When Ni4BaO8 in R-3m is calculated with a Pourbaix diagram (r2SCAN+U, with tabulated energies of ions and oxides), the maximum percentage of non-O, non-H atoms lost to dissolution or gas evolution at pH 0 from 1.23 to 1.8 V is 100 %, the PBR based on oxygen-containing solid products at the largest decomposition driving force (pH 0, 1.23 to 1.8 V) is 0.0 and the max. ΔG_pbx (pH 0, 1.23 to 1.8 V) is 0.47 eV per atom.

We ran a Pourbaix diagram (r2SCAN+U, with tabulated energies of ions and oxides) on MnHgTeO6 in P312 and found that its maximum percentage of non-O, non-H atoms lost to dissolution or gas evolution at pH 0 from 1.23 to 1.8 V is 100 % and its PBR based on oxygen-containing solid products at the largest decomposition driving force (pH 0, 1.23 to 1.8 V) is 0.0.

When MnTa2O6 in P42/mnm is calculated with a Pourbaix diagram (r2SCAN+U, with tabulated energies of ions and oxides), the maximum percentage of non-O, non-H atoms lost to dissolution or gas evolution at pH 0 from 1.23 to 1.8 V is 33 %, the PBR based on oxygen-containing solid products at the largest decomposition driving force (pH 0, 1.23 to 1.8 V) is 0.8 and the max. ΔG_pbx (pH 0, 1.23 to 1.8 V) is 0.25 eV per atom.

We ran a Pourbaix diagram (r2SCAN+U, with tabulated energies of ions and oxides) on nickel(II) stannate in R-3 and found that its maximum percentage of non-O, non-H atoms lost to dissolution or gas evolution at pH 0 from 1.23 to 1.8 V is 50 %, its PBR based on oxygen-containing solid products at the largest decomposition driving force (pH 0, 1.23 to 1.8 V) is 0.7 and its max. ΔG_pbx (pH 0, 1.23 to 1.8 V) is 0.27 eV per atom.

When MnNb2O7 in C2/c is calculated with a Pourbaix diagram (r2SCAN+U, with tabulated energies of ions and oxides), the maximum percentage of non-O, non-H atoms lost to dissolution or gas evolution at pH 0 from 1.23 to 1.8 V is 33 %, the PBR based on oxygen-containing solid products at the largest decomposition driving force (pH 0, 1.23 to 1.8 V) is 0.8 and the max. ΔG_pbx (pH 0, 1.23 to 1.8 V) is 0.11 eV per atom.

When MnWO5 in P-1 is calculated with a Pourbaix diagram (r2SCAN+rVV10, with tabulated energies of ions and oxides), the maximum percentage of non-O, non-H atoms lost to dissolution or gas evolution at pH 0 from 1.23 to 1.8 V is 50 %, the PBR based on oxygen-containing solid products at the largest decomposition driving force (pH 0, 1.23 to 1.8 V) is 0.7 and the max. ΔG_pbx (pH 0, 1.23 to 1.8 V) is 0.15 eV per atom.

When NbCoO4 in I41md is calculated with a Pourbaix diagram (r2SCAN+U, with tabulated energies of ions and oxides), the maximum percentage of non-O, non-H atoms lost to dissolution or gas evolution at pH 0 from 1.23 to 1.8 V is 50 %, the PBR based on oxygen-containing solid products at the largest decomposition driving force (pH 0, 1.23 to 1.8 V) is 0.7 and the max. ΔG_pbx (pH 0, 1.23 to 1.8 V) is 0.18 eV per atom.

When double perovskite Sc2MnNiO6 is calculated with a Pourbaix diagram (r2SCAN+U, with tabulated energies of ions and oxides), the maximum percentage of non-O, non-H atoms lost to dissolution or gas evolution at pH 0 from 1.23 to 1.8 V is 100 %, the PBR based on oxygen-containing solid products at the largest decomposition driving force (pH 0, 1.23 to 1.8 V) is 0.0 and the max. ΔG_pbx (pH 0, 1.23 to 1.8 V) is 0.31 eV per atom.